## Cs2K2ZnP2 (R-3m)
HSE06 results
cell volume per atom: 39.2 Å3/atom

## SbSBr (C2/m), at 2 GPa
HSE06+D3 results
lattice parameter a: 11.73 Å
lattice parameter b: 3.878 Å
c lattice constant: 8.308 Å
mass per unit volume: 5.131 g/cc
mean nearest-neighbour distance: 2.617 Å
minimum first-shell coordination distance d_min of S: 2.466 Å
lab value: SbSBr (Pnma) at ambient pressure: density 4.94 g/cm³ (298 K, X-ray)

## Hf4WCr (P4/mmm)
r²SCAN results
formation energy per atom: 0.17 eV atom⁻¹

## beta-vanadium(V) oxide, +2.4% strain along the [100] axis, no transverse cell relaxation
rVV10 results
remark: without LO-TO splitting
maximum zone-center phonon frequency (no LO-TO splitting): 1042 1/cm
lab value: unstrained V2O5 (P21/m): highest zone-centre phonon 1017 cm⁻¹ (powder, Raman spectroscopy)

## Cu2B2S3Se (C2), +1% equibiaxial strain in (001)
DD-RSH-CAM results
computed minimum direct energy gap: 2.969 eV

## A15 V3Pd
PET-OMAD-S (machine-learned potential) results
Voigt–Reuss–Hill shear modulus: 89.24 GPa
Hill-averaged Young's modulus: 234.2 GPa
C11: 365.3 GPa
C12: 128.8 GPa
C44: 73.82 GPa
maximum zone-centre phonon frequency ω_max of the modelled cell: 277.7 1/cm

## InGaSb2 (Cm)
MACE-MPA-0 (machine-learned potential) results
remark: without LO-TO splitting
maximum zone-center phonon frequency (no LO-TO splitting): 196 1/cm

## NbW (Fd-3m), uniaxially strained by -3% along [001]
HSE06 results
density of states within about 0.2 eV of the Fermi energy: 0.558 states/eV per atom
mean Fermi speed: 8.213 10⁵ m/s
ΔE vs. the undeformed cell: 16.44 meV per atom
uniaxial stress (tension positive): -10.39 GPa

## TlInRuH6 (P312)
r²SCAN results
formation energy per atom: 0.01 eV atom⁻¹

## CuInSiSe4 (I-4)
MACE-MPA-0 (machine-learned potential) results
lowest zone-centre optic mode frequency (negative when imaginary): 60.00 1/cm

## ZnCdH2O2F2 (Pm)
r²SCAN results
static dielectric constant κ: 9.2

## MgZnAl4O8 (R3m)
DD-r²SCANH results
computed minimum direct energy gap: 7.731 eV

## Sc6In2O (Fm-3m)
rev-vdW-DF2 results
cell volume per atom: 19.8 Å3/atom

## Na2PbBr4 (Cmmm)
PET-OMAD-S (machine-learned potential) results
cell volume per atom: 31.1 Å3/atom

## Ta2NbAu6 (R-3m)
LAK results
density of states within about 0.4 eV of the Fermi energy: 0.320 states/eV per atom

## KBiO2 (C2/c), +3% equibiaxial strain in (010)
LDA results
ΔE vs. the undeformed cell: 11.87 meV per atom
mean biaxial stress (tension positive): 3.562 GPa